{"formula": "wurtzite CdTe", "case": "+3% shear strain between [11-20] and [1-100]", "experiment": "unstrained CdTe (F-43m): highest zone-centre phonon 141 cm⁻¹ (Raman scattering)", "xc": "PBEsol", "remark": "without LO-TO splitting", "highest phonon wavenumber at q = 0 (without LO–TO splitting) [cm^-1]": 146}
{"formula": "ZrNi₂Ge", "sg": "#194", "xc": "PBEsol", "elastic tensor component C33 [GPa]": 287.5, "elastic tensor component C44 [GPa]": 83.02, "Poisson's ratio (Voigt–Reuss–Hill average)": 0.296, "polycrystalline longitudinal elastic wave velocity v_l [km/s]": 5.929, "S-wave velocity of the polycrystalline material [km/s]": 3.190, "Debye temperature (elastic) [K]": 439.7}
{"formula": "Ga2AlBSb4", "sg": "P3m1", "xc": "PET-OMat-S (machine-learned potential)", "G_H [GPa]": 29.88, "modulus of elasticity (Hill average) [GPa]": 75.20, "elastic tensor component C11 [GPa]": 89.93, "elastic tensor component C12 [GPa]": 32.93, "elastic tensor component C13 [GPa]": 26.20, "elastic tensor component C33 [GPa]": 117.8}
{"formula": "In₂S₃", "sg": "#70", "experiment": "In2S3 (tetragonal defect spinel, I41/amd): highest zone-centre phonon 367 cm⁻¹ (Raman scattering)", "xc": "PBEsol", "remark": "without LO-TO splitting", "highest phonon wavenumber at q = 0 (without LO–TO splitting) [cm^-1]": 300}
{"formula": "CaHg₂", "sg": "#12", "xc": "HSE06", "remark": "doubtful", "volume [Å^3/atom]": 26}
{"formula": "ordered TiS₁.₅Se₀.₅", "sg": "#6", "xc": "LDA", "theoretical band gap [eV]": 0.0}
{"formula": "ordered Cd₀.₄Hg₀.₄Zn₀.₂Se", "sg": "#44", "xc": "PBEsol", "volume [Å^3/atom]": 27}
{"formula": "Cd₅HgTe₆", "sg": "#157", "xc": "Stillinger-Weber (force field)", "bulk modulus K [GPa]": 43}